When B2 AlNi is calculated with PBEsol, the density of states within about 0.2 eV of the Fermi level is 0.414 states/eV per atom.

When HfNb3N4 (Pm-3m, cubic) is calculated with PBEsol, the bulk modulus is 320 GPa.

We ran GW (G0W0 from PBE) on InGaN2 (P3m1, trigonal) (biaxially strained by +0.75% in the (0001) plane) and found that its calculated band gap is 1.09 eV. Measurements on In0.5Ga0.5N (alloy, wurtzite, P63mc) find a band gap of 1.75 eV (film, 295 K, optical absorption).

When Ge5Si9 (R3m, rhombohedral) (biaxially strained by -1% in the (10-10) plane) is calculated with PBEsol, the lattice constant c is 66.08 Å, the density is 3.544 g/cm³, the mean distance to the nearest neighbour is 2.358 Å, the shortest distance from Ge to its first shell of neighbours is 2.373 Å, the longest distance from Ge to its first shell of neighbours is 2.429 Å and the strain normal to the (10-10) plane is 0.548 %.